Simulation summary

| formula | space group | method | unoccupied 4f level position (E_F = 0) [eV] | valency of the lanthanide ion within Hubbard-I |
|---|---|---|---|---|
| SmZrSb | I4/mmm | the Hubbard-I limit (on PBEsol, with multiplets scaled to measurement) | 0.85 | 3 |
| CaSm3C | R3m, #160 | the Hubbard-I limit (on PBEsol, with multiplets scaled to measurement) | 1.07 | 3 |